DFT results

crystal; space group; system; method; remark; result; observed
BiTaS2Se2; P3m1; at 3 GPa; LDA; -; theoretical band gap 0.00 eV; -
NbFeCoSi; F-43m; -1.5% uniaxial strain along [110]; PBEsol; -; V/N 12.1 Å³/atom; -
TaNbP2; P-6m2; -; r2SCAN+rVV10; without LO-TO splitting; highest-frequency Γ mode without LO–TO splitting 403 cm⁻¹; -
fluorite-type NiSi2; -; +1% axial strain in the [111] direction; PET-OMAD-S (machine-learned potential); -; lowest ω_opt(Γ) (< 0 if imaginary) 304.1 cm⁻¹; -
O6 Pb1 Sr1 Zr2; No. 25; -; LDA; doubtful; conduction-band effective mass 1.21 m_0; -
O5 W1 Zr1; No. 107; external pressure of 5 GPa; PBEsol; -; ΔV/V0 -3.770 %; -
ordered Sn0.25Si0.75; No. 156; biaxial ε∥ = +0.8%, (0001) plane; r2SCAN; -; V/N 23.9 Å³/atom; -
tetragonal perovskite BaTiO3; -; biaxial ε∥ = +3%, (100) plane; B3LYP; -; theoretical band gap 3.53 eV; unstrained BaTiO3 (P4mm): band gap = 3.2 eV
TiF2; Fm-3m; -; PBEsol; -; "G_VRH 61.02 GPa; isotropic Young's modulus in the Voigt–Reuss–Hill (VRH) scheme 157.4 GPa; maximum atom-resolved spin moment 1.685 μB; ν_VRH 0.290; polycrystalline P-wave velocity 6.917 km/s; transverse elastic wave velocity in the polycrystal 3.765 km/s"; -
ZrTa7C8; I4/mmm; +2.4% biaxial strain in the (001) plane; MACE-MPA-0 (machine-learned potential); -; "E(ε) − E(0) 30.66 meV atom⁻¹; average in-plane normal stress (+ tensile, − compressive) 17.11 GPa"; -
As2 Ga6 P1 Sb3; No. 6; lattice fixed to that of In6PAs2Sb3; PBE; -; density of states within about 0.4 eV of the Fermi energy 0.097 states/eV per atom; -
bcc Co; -; -; PBEsol; doubtful: the cell is unstable against strain in DFT; "stiffness matrix element C11 205.5 GPa; stiffness matrix element C12 256.4 GPa; stiffness matrix element C44 157.2 GPa"; -
I3 K1 Sr1; No. 127; -; PBE; -; conduction-band effective mass 0.35 m_0; -
GaAs; P63/mmc; -; PBEsol+SOC; -; density of states within about 0.2 eV of the Fermi energy 0.449 states/eV per atom; -
O6 Sr2 Ti1 Zr1; No. 123; -; HSE06; -; theoretical direct band gap 3.926 eV; -
δ-WN; No. 187; +3% biaxial strain in (0001), no Poisson relaxation; PBEsol; -; "average nearest-neighbour interatomic distance 2.222 Å; minimum distance from W to its nearest neighbors 2.222 Å; maximum distance from W to its first-shell neighbors 2.222 Å"; -
ZnO; F-43m; +3% biaxial strain in the (111) plane, other dimensions held; LDA (VWN); -; hole effective mass (harmonic mean over directions) 0.340 m_0; unstrained ZnO (P63mc): hole mass = 0.59 m_e (overall value)
Al2 Ni1 Ru1; No. 123; -; PBEsol; -; "calculated density 7.125 g/cm³; average nearest-neighbour interatomic distance 2.530 Å; lattice constant a 4.070 Å; lattice parameter c 3.007 Å; mean distance d_avg of the 8 nearest atoms from the Ni site 2.530 Å"; -
Cl2 P2 Sc1 Ta1; No. 10; -; LDA; -; density of states within about 0.2 eV of the Fermi energy 0.338 states/eV per atom; -
ordered ZnS0.5Se0.5; No. 115; biaxial ε∥ = +1%, (001) plane; PBE; -; lowest ω_opt(Γ) (< 0 if imaginary) 82.45 cm⁻¹; -
Ge1 W1; No. 51; -; SevenNet-l3i5 (machine-learned potential); -; V/N 15.3 Å³/atom; -
Hf1 O6 Sr2 Zr1; No. 87; biaxial ε∥ = -1.5%, (001) plane; PBE; -; V/N 13.7 Å³/atom; -
Hg7 S5 Se2; No. 160; -; PET-OMat-S+D3(BJ) (machine-learned potential); -; E_form -0.18 eV/atom; -
Ga3AlP4; P3m1; +2% uniaxial strain along [0001], other dimensions held; MACE-MPA-0 (machine-learned potential); -; "E(ε) − E(0) 4.743 meV atom⁻¹; uniaxial stress (+ tensile, − compressive) 3.555 GPa"; -
Ca3 Si1 Te1; No. 187; -; rev-vdW-DF2; -; V/N 29.6 Å³/atom; -
Ge1 Te1; No. 194; -; r2SCAN; -; "density of states at the Fermi energy 0.143 states/eV per atom; energy relative to the rock-salt phase 64.53 meV atom⁻¹"; -
As2 Cd2 Sr1; No. 164; +2% axial strain in the [1-100] direction; PET-MAD-S 1.6 (machine-learned potential); -; lowest ω_opt(Γ) (< 0 if imaginary) 60.24 cm⁻¹; -
Ag1 Al5 S8; No. 216; external pressure of 9 GPa; PBE; -; conduction-band effective mass 0.27 m_0; -
Al1 I6 Ti1; No. 146; -; B3LYP; -; theoretical band gap 0.78 eV; -
Ba2 Mo1 O6 Ti1; No. 123; biaxial ε∥ = -1.5%, (001) plane; PET-OMAD-S (machine-learned potential); -; "E(ε) − E(0) 6.789 meV atom⁻¹; average in-plane normal stress (+ tensile, − compressive) -5.867 GPa"; -
Ge1 Si2; No. 164; +3.6% biaxial strain in (0001), no Poisson relaxation; PBE0; -; theoretical band gap 1.62 eV; -
Ge1 Se1; -; sheet, biaxially strained in plane by +3%; HSEsol; -; electron affinity χ 3.53 eV; -